First-principles data

| Formula | Space group | Theory | Result | measured |
|---|---|---|---|---|
| YPtSbO6 | P312 | r2SCAN, quasi-harmonic to first order | average linear CTE at 300 K (r2SCAN) 4.0 ×10⁻⁶ K⁻¹; average linear thermal expansion coefficient from 300 to 1000 K calculated with r2SCAN 5.2 ×10⁻⁶ K⁻¹; Grüneisen γ (300 K, r²SCAN) 0.78; (∂P/∂T)_V at 300 K (r2SCAN) 1.86 MPa/K | - |
| AlB2-type uranium diboride | - | r2SCAN, quasi-harmonic to first order | average linear CTE at 300 K (r2SCAN) 5.2 ×10⁻⁶ K⁻¹; average linear thermal expansion coefficient from 300 to 1000 K calculated with r2SCAN 6.7 ×10⁻⁶ K⁻¹; Grüneisen γ (300 K, r²SCAN) 1.13; (∂P/∂T)_V at 300 K (r2SCAN) 2.94 MPa/K | - |
| lanthanum orthoniobate (LaNbO4) | P2/c | r2SCAN, quasi-harmonic to first order | average linear CTE at 300 K (r2SCAN) 7.8 ×10⁻⁶ K⁻¹; average linear thermal expansion coefficient from 300 to 1000 K calculated with r2SCAN 8.8 ×10⁻⁶ K⁻¹; Grüneisen γ (300 K, r²SCAN) 1.38; (∂P/∂T)_V at 300 K (r2SCAN) 3.22 MPa/K; α_a (300 K, r2SCAN) 2.1 ×10⁻⁶ K⁻¹; r2SCAN lattice thermal expansion coefficient (1/b)(db/dT) at 300 K 10.2 ×10⁻⁶ K⁻¹ | LaNbO4 (C2/c): linear thermal expansion coefficient 16 10⁻⁶/K (polycrystal, 100% dense, 323 to 773 K, dilatometry); LaNbO4 (monoclinic fergusonite-type, C2/c): linear thermal expansion coefficient 15 10⁻⁶/K (average below the monoclinic-tetragonal transition) |
| YTa3O9 (yttrium tantalum oxide) | P2_1/m | r2SCAN, quasi-harmonic to first order | average linear CTE at 300 K (r2SCAN) 6.2 ×10⁻⁶ K⁻¹; average linear thermal expansion coefficient from 300 to 1000 K calculated with r2SCAN 7.4 ×10⁻⁶ K⁻¹; Grüneisen γ (300 K, r²SCAN) 1.08; (∂P/∂T)_V at 300 K (r2SCAN) 2.72 MPa/K | - |
| Pt2HfO6 | Pmn21 | r2SCAN, quasi-harmonic to first order | average linear CTE at 300 K (r2SCAN) 3.6 ×10⁻⁶ K⁻¹; average linear thermal expansion coefficient from 300 to 1000 K calculated with r2SCAN 4.9 ×10⁻⁶ K⁻¹; Grüneisen γ (300 K, r²SCAN) 0.92; (∂P/∂T)_V at 300 K (r2SCAN) 2.42 MPa/K | - |
| YAgO2 (yttrium silver oxide) | R-3m | r2SCAN, quasi-harmonic to first order | average linear CTE at 300 K (r2SCAN) 3.5 ×10⁻⁶ K⁻¹; average linear thermal expansion coefficient from 300 to 1000 K calculated with r2SCAN 4.7 ×10⁻⁶ K⁻¹; Grüneisen γ (300 K, r²SCAN) 0.56; (∂P/∂T)_V at 300 K (r2SCAN) 1.17 MPa/K | - |
| zircon-type yttrium orthoarsenate | I4_1/amd | r2SCAN, quasi-harmonic to first order | average linear CTE at 300 K (r2SCAN) 3.8 ×10⁻⁶ K⁻¹; average linear thermal expansion coefficient from 300 to 1000 K calculated with r2SCAN 4.9 ×10⁻⁶ K⁻¹; Grüneisen γ (300 K, r²SCAN) 0.65; (∂P/∂T)_V at 300 K (r2SCAN) 1.51 MPa/K | - |
| intermetallic Hf2TiTaAl3 | P6mm | r2SCAN, quasi-harmonic to first order | average linear CTE at 300 K (r2SCAN) 7.5 ×10⁻⁶ K⁻¹; average linear thermal expansion coefficient from 300 to 1000 K calculated with r2SCAN 8.0 ×10⁻⁶ K⁻¹; Grüneisen γ (300 K, r²SCAN) 1.40; (∂P/∂T)_V at 300 K (r2SCAN) 3.02 MPa/K | - |
| BaCaLa2O2F6 | P4mm | r2SCAN, quasi-harmonic to first order | average linear CTE at 300 K (r2SCAN) 17.1 ×10⁻⁶ K⁻¹; average linear thermal expansion coefficient from 300 to 1000 K calculated with r2SCAN 18.2 ×10⁻⁶ K⁻¹; Grüneisen γ (300 K, r²SCAN) 2.02; (∂P/∂T)_V at 300 K (r2SCAN) 4.55 MPa/K | - |
| calcium zirconium borate (CaZr(BO3)2) | R-3 | r2SCAN, quasi-harmonic to first order | average linear CTE at 300 K (r2SCAN) 5.9 ×10⁻⁶ K⁻¹; average linear thermal expansion coefficient from 300 to 1000 K calculated with r2SCAN 7.1 ×10⁻⁶ K⁻¹; Grüneisen γ (300 K, r²SCAN) 0.84; (∂P/∂T)_V at 300 K (r2SCAN) 1.97 MPa/K; α_a (300 K, r2SCAN) 1.8 ×10⁻⁶ K⁻¹; r2SCAN lattice thermal expansion coefficient (1/b)(db/dT) at 300 K 1.8 ×10⁻⁶ K⁻¹ | - |
| PtHfO4 (platinum hafnium oxide) | P2/c | r2SCAN, quasi-harmonic to first order | average linear CTE at 300 K (r2SCAN) 3.2 ×10⁻⁶ K⁻¹; average linear thermal expansion coefficient from 300 to 1000 K calculated with r2SCAN 4.4 ×10⁻⁶ K⁻¹; Grüneisen γ (300 K, r²SCAN) 0.78; (∂P/∂T)_V at 300 K (r2SCAN) 2.07 MPa/K | - |
| intermetallic Sc3HfIr8Al4 | Pm-3m | r2SCAN, quasi-harmonic to first order | average linear CTE at 300 K (r2SCAN) 7.5 ×10⁻⁶ K⁻¹; average linear thermal expansion coefficient from 300 to 1000 K calculated with r2SCAN 8.0 ×10⁻⁶ K⁻¹; Grüneisen γ (300 K, r²SCAN) 1.89; (∂P/∂T)_V at 300 K (r2SCAN) 4.81 MPa/K | - |
| Cs2AgNbTe4 (cesium silver niobium telluride) | P-1 | r2SCAN+rVV10, quasi-harmonic to first order | average linear CTE at 300 K (r2SCAN) 25.3 ×10⁻⁶ K⁻¹; Grüneisen γ (300 K, r²SCAN) 1.22; (∂P/∂T)_V at 300 K (r2SCAN) 1.25 MPa/K | - |
| Li3Ag2F4 | P-3m1 | r2SCAN, quasi-harmonic to first order | average linear CTE at 300 K (r2SCAN) 31.3 ×10⁻⁶ K⁻¹; Grüneisen γ (300 K, r²SCAN) 2.12; (∂P/∂T)_V at 300 K (r2SCAN) 7.36 MPa/K | - |
| LaSbSiO6 | P6_322 | r2SCAN, quasi-harmonic to first order | average linear CTE at 300 K (r2SCAN) 4.1 ×10⁻⁶ K⁻¹; average linear thermal expansion coefficient from 300 to 1000 K calculated with r2SCAN 5.4 ×10⁻⁶ K⁻¹; Grüneisen γ (300 K, r²SCAN) 0.84; (∂P/∂T)_V at 300 K (r2SCAN) 1.93 MPa/K | - |
| V3Cr3GaGe (vanadium chromium gallium germanide) | Ia-3 | r2SCAN, quasi-harmonic to first order | average linear CTE at 300 K (r2SCAN) 12.1 ×10⁻⁶ K⁻¹; average linear thermal expansion coefficient from 300 to 1000 K calculated with r2SCAN 12.7 ×10⁻⁶ K⁻¹; Grüneisen γ (300 K, r²SCAN) 1.26; (∂P/∂T)_V at 300 K (r2SCAN) 3.60 MPa/K | - |
| NbCo | Pm-3m | r2SCAN, quasi-harmonic to first order | average linear CTE at 300 K (r2SCAN) 6.1 ×10⁻⁶ K⁻¹; average linear thermal expansion coefficient from 300 to 1000 K calculated with r2SCAN 6.4 ×10⁻⁶ K⁻¹; Grüneisen γ (300 K, r²SCAN) 1.33; (∂P/∂T)_V at 300 K (r2SCAN) 3.56 MPa/K | - |
| MnCo2B4 | Immm | r2SCAN, quasi-harmonic to first order | average linear CTE at 300 K (r2SCAN) 7.6 ×10⁻⁶ K⁻¹; average linear thermal expansion coefficient from 300 to 1000 K calculated with r2SCAN 9.7 ×10⁻⁶ K⁻¹; Grüneisen γ (300 K, r²SCAN) 1.52; (∂P/∂T)_V at 300 K (r2SCAN) 5.72 MPa/K | - |
| B3O3N | R32 | r2SCAN, quasi-harmonic to first order | average linear CTE at 300 K (r2SCAN) 9.1 ×10⁻⁶ K⁻¹; average linear thermal expansion coefficient from 300 to 1000 K calculated with r2SCAN 10.9 ×10⁻⁶ K⁻¹; Grüneisen γ (300 K, r²SCAN) 0.47; (∂P/∂T)_V at 300 K (r2SCAN) 0.95 MPa/K | - |
| Nd4Zn12PbSnGe4 | Pmm2 | r2SCAN, quasi-harmonic to first order | average linear CTE at 300 K (r2SCAN) 18.8 ×10⁻⁶ K⁻¹; Grüneisen γ (300 K, r²SCAN) 2.06; (∂P/∂T)_V at 300 K (r2SCAN) 4.20 MPa/K | - |
| distrontium silicate (Sr2SiO4) | Pnma | r2SCAN, quasi-harmonic to first order | average linear CTE at 300 K (r2SCAN) 7.3 ×10⁻⁶ K⁻¹; average linear thermal expansion coefficient from 300 to 1000 K calculated with r2SCAN 8.5 ×10⁻⁶ K⁻¹; Grüneisen γ (300 K, r²SCAN) 0.90; (∂P/∂T)_V at 300 K (r2SCAN) 1.72 MPa/K; α_a (300 K, r2SCAN) 5.6 ×10⁻⁶ K⁻¹; r2SCAN lattice thermal expansion coefficient (1/b)(db/dT) at 300 K 3.0 ×10⁻⁶ K⁻¹ | - |
| PaNiC2 (protactinium nickel carbide) | P4/nmm | r2SCAN, quasi-harmonic to first order | average linear CTE at 300 K (r2SCAN) 7.8 ×10⁻⁶ K⁻¹; average linear thermal expansion coefficient from 300 to 1000 K calculated with r2SCAN 8.8 ×10⁻⁶ K⁻¹; Grüneisen γ (300 K, r²SCAN) 1.94; (∂P/∂T)_V at 300 K (r2SCAN) 5.48 MPa/K | - |
| LaNiAsO6 | P6_322 | r2SCAN, quasi-harmonic to first order | average linear CTE at 300 K (r2SCAN) 4.3 ×10⁻⁶ K⁻¹; average linear thermal expansion coefficient from 300 to 1000 K calculated with r2SCAN 5.7 ×10⁻⁶ K⁻¹; Grüneisen γ (300 K, r²SCAN) 0.84; (∂P/∂T)_V at 300 K (r2SCAN) 2.07 MPa/K | - |
| MnNiAl2 | Pmma | r2SCAN, quasi-harmonic to first order | average linear CTE at 300 K (r2SCAN) 12.4 ×10⁻⁶ K⁻¹; average linear thermal expansion coefficient from 300 to 1000 K calculated with r2SCAN 13.4 ×10⁻⁶ K⁻¹; Grüneisen γ (300 K, r²SCAN) 1.47; (∂P/∂T)_V at 300 K (r2SCAN) 4.27 MPa/K | - |